{"compound": "O₆SnSr₂Zr", "space_group": "I4/m, #87", "method": "rigid-ion Morse (force field)", "remark": "without LO-TO splitting", "highest Γ-point phonon frequency [1/cm]": 903}
{"compound": "ordered NiGe₀.₅Si₀.₅", "space_group": "Pmm2, #25", "method": "MACE-MPA-0 (machine-learned potential)", "remark": "doubtful; without LO-TO splitting", "highest Γ-point phonon frequency [1/cm]": 343}
{"compound": "Tl3ClBr2", "space_group": "P-6m2", "system": "+2.4% biaxial strain in the (0001) plane", "method": "PET-MAD-S 1.6 (machine-learned potential)", "remark": "without LO-TO splitting", "highest Γ-point phonon frequency [1/cm]": 131}
{"compound": "Al₂HfO₆Pb", "space_group": "P4/mmm, #123", "method": "GGA-PBE", "remark": "without LO-TO splitting", "highest Γ-point phonon frequency [1/cm]": 823}
{"compound": "GaN₆Sc₄Y", "space_group": "Cm, #8", "method": "SevenNet-0+D3(BJ) (machine-learned potential)", "remark": "without LO-TO splitting", "highest Γ-point phonon frequency [1/cm]": 702}
{"compound": "INNi₃Sn₂", "space_group": "R3m, #160", "method": "MACE-MPA-0 (machine-learned potential)", "remark": "without LO-TO splitting", "highest Γ-point phonon frequency [1/cm]": 478}
{"compound": "Cd₆S₃Se₂Te", "space_group": "P31m, #157", "method": "GGA-PBE", "remark": "without LO-TO splitting", "highest Γ-point phonon frequency [1/cm]": 248}
{"compound": "NiSiV", "space_group": "F4̄3m, #216", "system": "in the TaNiSi lattice", "method": "r²SCAN", "remark": "without LO-TO splitting", "highest Γ-point phonon frequency [1/cm]": 271}
{"compound": "Ba₃P", "space_group": "P6₃/mcm, #193", "system": "at a pressure of 6 GPa", "method": "MACE-MPA-0 (machine-learned potential)", "remark": "without LO-TO splitting", "highest Γ-point phonon frequency [1/cm]": 266}
{"compound": "CuAu-ordered InGaSb2", "space_group": "P-4m2", "method": "r²SCAN", "remark": "without LO-TO splitting", "highest Γ-point phonon frequency [1/cm]": 205}
{"compound": "ordered Ga₀.₅Al₀.₅As₀.₅Sb₀.₅", "space_group": "P3m1, #156", "system": "-0.8% [0001] uniaxial strain", "method": "LDA", "remark": "without LO-TO splitting", "highest Γ-point phonon frequency [1/cm]": 332}
{"compound": "MnPdPt₂", "space_group": "P4mm, #99", "method": "MACE-MPA-0 (machine-learned potential)", "remark": "without LO-TO splitting", "highest Γ-point phonon frequency [1/cm]": 240}
{"compound": "ScInN2", "space_group": "P4/mmm", "method": "LDA", "remark": "without LO-TO splitting", "highest Γ-point phonon frequency [1/cm]": 527}
{"compound": "CGeSn₂", "space_group": "Pmm2, #25", "method": "r²SCAN", "remark": "without LO-TO splitting", "highest Γ-point phonon frequency [1/cm]": 591}
{"compound": "InPbSr", "space_group": "Pnma, #62", "method": "MACE-MPA-0 (machine-learned potential)", "remark": "without LO-TO splitting", "highest Γ-point phonon frequency [1/cm]": 99}
{"compound": "AsF₆Na", "space_group": "Fm3̄m, #225", "method": "GGA-PBEsol", "remark": "without LO-TO splitting", "highest Γ-point phonon frequency [1/cm]": 676}
{"compound": "ordered InP₀.₅As₀.₅", "space_group": "P4̄m2, #115", "method": "PET-OMAD-S (machine-learned potential)", "remark": "without LO-TO splitting", "highest Γ-point phonon frequency [1/cm]": 297}
{"compound": "Sb₂Te₃", "space_group": "R3̄m, #166", "system": "+4.5% [112̄0] uniaxial strain, lateral dimensions fixed", "experiment": "unstrained Sb2Te3 (rhombohedral, R-3m): highest zone-centre phonon = 165 cm⁻¹ (Raman spectroscopy)", "method": "PET-OMat-S+D3(BJ) (machine-learned potential)", "remark": "without LO-TO splitting", "highest Γ-point phonon frequency [1/cm]": 158}
{"compound": "ordered Ga₀.₅In₀.₅As₀.₅Sb₀.₅", "space_group": "R3m, #160", "method": "GGA-PBE", "remark": "without LO-TO splitting", "highest Γ-point phonon frequency [1/cm]": 228}
{"compound": "TeZn", "space_group": "F4̄3m, #216", "system": "+0.8% biaxial strain parallel to (001)", "experiment": "unstrained TeZn (zinc blende, F-43m): highest zone-centre phonon = 177 cm⁻¹ (single crystal, 300 K, off-resonance Raman)", "method": "bond-order (force field)", "remark": "without LO-TO splitting", "highest Γ-point phonon frequency [1/cm]": 240}
{"compound": "L12 Ni3Ge", "space_group": "Pm-3m", "system": "at 4 GPa", "method": "GGA-PBEsol", "remark": "without LO-TO splitting", "highest Γ-point phonon frequency [1/cm]": 309}
{"compound": "spinel Co₃S₄", "system": "+2.25% (001) biaxial strain, out-of-plane dimension fixed", "experiment": "Co3S4 (cubic thiospinel, Fd-3m): highest zone-centre phonon = 389 cm⁻¹ (film, Raman spectroscopy)", "method": "GGA-PBEsol", "remark": "without LO-TO splitting", "highest Γ-point phonon frequency [1/cm]": 400}
{"compound": "ordered In₀.₇₅Ga₀.₂₅Te₀.₅Se₀.₅", "space_group": "P3m1, #156", "method": "rev-vdW-DF2", "remark": "without LO-TO splitting", "highest Γ-point phonon frequency [1/cm]": 233}
{"compound": "ZrTiO4", "space_group": "Cmmm", "system": "-0.8% biaxial strain in the (100) plane", "experiment": "unstrained ZrTiO4 (alloy, Pbcn): highest zone-centre phonon = 799 cm⁻¹ (Raman spectroscopy)", "method": "GGA-PBE", "remark": "without LO-TO splitting", "highest Γ-point phonon frequency [1/cm]": 774}